Task: estimate the HSE06 result for β-MgMoO$_4$.
Answer: computed largest gap near E$_F$ 5.164 eV and computed E$_{LUMO}$ − E$_{HOMO}$ 5.164 eV
Experimentally, it has a band gap of 4.97 eV (single crystal, optical absorption edge).

Q: What does HSE06 give for a neutral Al-on-In antisite in In2Al3N5 [I-4m2] (50-atom cell)?
A: The computed largest gap near E$_F$ is 2.741 eV and the computed E$_{LUMO}$ − E$_{HOMO}$ is 2.741 eV.